DFT results

| Formula | Space group | Case | Functional | Computed band gap [eV] | experimental value |
|---|---|---|---|---|---|
| GaAlBP₃ | No. 20 | cell parameters taken from GaAlBAs₃ | TASK | 1.96 | - |
| Y₂LuAlS₆ (yttrium lutetium aluminum sulfide) | No. 146 | - | DD-r2SCANH | 3.63 | - |
| OsAsSb | No. 31 | - | HSE06 | 1.07 | - |
| hexagonal La2O3 | P-3m1 | +2% uniaxial strain along [1-100], other dimensions held | DD-RSH-CAM | 6.22 | unstrained La2O3 (P-3m1): band gap 5.4 eV (single crystal, optical absorption edge) |
| LuNbO₄ (lutetium niobium oxide) | No. 13 | - | r2SCAN | 3.84 | - |
| MgZn₃O₄ (magnesium zinc oxide) | No. 121 | - | evGW@r2SCAN | 4.15 | MgZn3O4 (alloy, P63mc): band gap 3.83 eV (film, optical absorption) |
| TiTaGaC (titanium tantalum gallium carbide) | No. 164 | (0001) plane strained biaxially by +1.5% | HISS | 0.00 | - |
| rutile-type SiO₂ | - | - | vdW-DF3-opt1 | 5.40 | optical gap 8.75 eV (single crystal, 290 K, optical absorption threshold) |
| NBrCl | No. 2 | - | HSE06+D3(BJ) | 3.18 | - |
| Cd₄SSe₂Te | No. 65 | - | PBEsol | 0.00 | - |
| K₂MgH₃F | No. 71 | - | HSE06 | 4.67 | - |
| cubic ZrO₂ | No. 225 | - | DD-RSH-CAM | 6.02 | band gap 5.8 eV (cubic fluorite, indirect) |
| NaAgTe (sodium silver telluride) | No. 67 | - | HSE06 | 2.53 | - |
| intermetallic RuRh₂Al₄ | No. 65 | - | HSE06 | 0.00 | - |
| Mg₂ZrO₄ (magnesium zirconium oxide) | No. 74 | - | SCAN0 | 6.63 | - |
| Li2SrPbAs2 | P-3m1 | on the lattice of Li2SrPbSb2 | B1WC | 0.82 | - |
| Na₂LiRhCl₆ (sodium lithium rhodium chloride) | No. 146 | under uniaxial strain of +1.6% in the [0001] direction, other dimensions fixed | HSE06 | 3.73 | - |
| Ga₃AlN₂As₂ | No. 160 | - | LDA | 0.00 | - |
| AgTl4AlSe8 | P-42m | on the lattice of AgIn4AlSe8 | HSE06 | 0.73 | - |
| intermetallic RhPtZnIn | No. 47 | - | BLYP | 0.00 | - |
| Ag2Pd2Al3 | Imm2 | - | r2SCAN | 0.00 | - |
| SnZn3SSe3 | P3m1 | - | HSE06 | 0.94 | - |
| intermetallic TaTiW₈ | No. 2 | - | OFR2 | 0.00 | - |
| CuFeS₂ (copper iron sulfide) | No. 5 | - | PBEsol+DMFT | 0.00 | CuFeS2 (I-42d): band gap 0.53 eV |